Lattice constant a, by material and method

γ-NaFeO2
- calculated, r²SCAN: 5.538 Å
- calculated, GGA-PBEsol: 5.557 Å
- calculated, PBE+U: 5.674 Å
- experiment: 5.631 Å (γ, 1373 K, neutron powder diffraction)
- experiment: 5.621 Å (γ, 1273 K, neutron powder diffraction)

rock-salt NaBr (Fm-3m)
- calculated, HSE06: 5.994 Å
- calculated, GGA-PBEsol: 5.929 Å
- calculated, LDA: 5.783 Å
- calculated, PBE0: 5.989 Å
- calculated, GGA-PBE: 6.035 Å
- experiment: 5.96 Å (rock-salt (B1), 298 K)

KOsF6 (R-3)
- calculated, r²SCAN: 7.391 Å
- calculated, HSE06: 7.66 Å
- calculated, GGA-PBEsol: 7.5 Å
- experiment: 7.487 Å (rhombohedral, X-ray powder diffraction)

BaIrP (P213)
- calculated, r²SCAN: 6.501 Å
- experiment: 6.531 Å